Calculated properties

B10F12 (I41/a) by r²SCAN+rVV10 => bulk modulus B_0 17 GPa
CoLa2CaO6 (P21/c) by r²SCAN+rVV10 => bulk modulus B_0 155 GPa
FeCo9O20 (P-1) by r²SCAN+U+rVV10 => bulk modulus B_0 78 GPa
NaGe2N3 (Cmc21) by r²SCAN => bulk modulus B_0 152 GPa
GaFeMn6N2 (Fm-3m) by r²SCAN => bulk modulus B_0 136 GPa
SrCaC2O6 (Pmc21) by r²SCAN => bulk modulus B_0 77 GPa
GdFeO3-type VYO3 by r²SCAN => bulk modulus B_0 199 GPa
In2Ti2N (R-3m) by r²SCAN => bulk modulus B_0 113 GPa
Bi2CuO4 (P4/ncc) by r²SCAN => bulk modulus B_0 61 GPa
BeMgSi2Sb4 (I-4) by r²SCAN => bulk modulus B_0 54 GPa
WNa4O5 (P-1) by r²SCAN => bulk modulus B_0 70 GPa
manganese metatitanate-I by r²SCAN+U => bulk modulus B_0 176 GPa; vs experiment: bulk modulus 170 GPa